Simulation summary

beta-RbCuC2 was studied in MGGAC (remark: doubtful), where its directionally averaged hole effective mass (harmonic mean) equals 1.097 m_e. Within GGA-PBEsol, Mn2SiSe4 [No. 121] is found to have a magnetic moment of 0.0 μB per atom. UHg2 [No. 191] ((0001) in-plane biaxial strain of +1.2%) was studied in GGA-PBEsol, where its mean atomic volume equals 22 Å³ per atom. Experiment gives unstrained UHg2 (P6/mmm) a volume of 23.00 Å³/atom (diffraction). Mg4Bi2N [I4/mmm] was studied in r²SCAN, where its lattice parameter along the a axis equals 4.353 Å, its unit-cell parameter c equals 14.96 Å, its density equals 6.201 g/cm^3 and its average distance from each atom to its closest neighbor equals 2.397 Å. Within MACE-MPA-0 (machine-learned potential), BeAs2 [No. 15] ((001) in-plane biaxial strain of -0.8%) is found to have a strain energy of 0.912 meV per atom and an average of the two in-plane principal stresses (tension taken as positive) of -0.936 GPa. Within r2SCAN+rVV10, Sn2PtSe6 [No. 164] is found to have a bulk elastic modulus of 37 GPa. ZrPdGe [No. 186] was studied in GGA-PBEsol, where its lowest optical-branch frequency at the BZ center (negative for an imaginary mode) equals 105.5 1/cm. Within GGA-PBEsol, USn [No. 141] (remark: without LO-TO splitting) is found to have a top zone-centre optical mode of 158 1/cm.